C6H10BF4N3O2 (P21): theory against experiment

Volume
- calculated, r2SCAN+rVV10: 8.33 Å³/atom
- measured: 8.96 Å³/atom (293 K, diffraction)